Simulation summary

monoclinic Cd$_{3}$Zn$_{2}$Te$_{3}$Se$_{2}$ (space group Cm) | HISS | calculated E$_{g}$ 1.90 eV
monoclinic WMo$_{2}$Se$_{4}$Te$_{2}$ (space group Cm) | TASK (remark: doubtful) | electron effective mass m* 0.77 mₑ
Fr2Tl3I5 (space group C2/m) | r²SCAN | calculated widest DOS gap near the Fermi level E$_{F}$ 3.124 eV | calculated HOMO-LUMO energy gap ΔE$_{HL}$ 3.124 eV
Sr5Mg4Zn (space group P4/mmm), (101) surface, 15.9 Å film | GGA-PBEsol | surface energy 0.62 J/m2
tetragonal Ti$_{2}$Ir$_{9}$Co (space group P4/mmm), Au$_{\mathrm{Ir}}$ center (site 1 of 4), 1 out of 36 | GGA-PBEsol (remark: not the ground state) | unit cell dimension a 3.812 Å | length of lattice vector c 11.46 Å | mean dopant–neighbour distance over the 12 closest atoms 2.718 Å | change in average atomic volume 0.387 %
cubic MnRhNiAl (space group F$\bar{4}$3m) | GGA-PBEsol | unit cell dimension a 5.862 Å | D$_{calc}$ 8.028 g/cc | average distance from each atom to its closest neighbor 2.538 Å | minimum distance between any two atoms 2.538 Å
tetragonal TiPdSi$_{2}$ (space group P4/mmm) | PET-MAD-S 1.6 (machine-learned potential) | bulk elastic modulus 143 GPa
tetragonal MgGeP$_{2}$ (magnesium germanium diphosphide) (space group I$\bar{4}$2d) | HISS | calculated widest DOS gap near the Fermi level E$_{F}$ 2.391 eV | calculated HOMO-LUMO energy gap ΔE$_{HL}$ 2.391 eV [experimental value: MgGeP2 (sphalerite, F-43m): band gap 2.0 eV]
tetragonal VNiGa (space group I4mm), v$_{\mathrm{Ni}}^{0}$ center, supercell of 27 atoms | BEEF-vdW | average DOS within approximately ±0.4 eV of the Fermi level 0.792 states/eV per atom
PuO2 (space group Fm-3m) | LDA+U (remark: doubtful) | average DOS within approximately ±0.4 eV of the Fermi level 0.766 states/eV per atom | spin polarization near the Fermi level 100 %
stannite CuMn$_{2}$InSe$_{4}$ | r²SCAN | largest atomic spin magnetic moment 4.354 Bohr magnetons
tetragonal Ga$_{2}$Te$_{5}$ (digallium pentatelluride) (space group I4/m), Mo$_{\mathrm{Ga}}$ center, 1 out of 8 | DD-r2SCANH (remark: doubtful: the moment doesn't fit the electron count, so bands are partly filled on this k-mesh) | calculated widest DOS gap near the Fermi level E$_{F}$ 0.426 eV | calculated HOMO-LUMO energy gap ΔE$_{HL}$ 0.000 eV | total spin magnetic moment of the cell 1.25 Bohr magnetons | largest atomic spin magnetic moment 1.107 Bohr magnetons [experimental value: Ga2Te5 (I4/m): smallest direct gap 1.36 eV (film, optical absorption corrected for scattering)]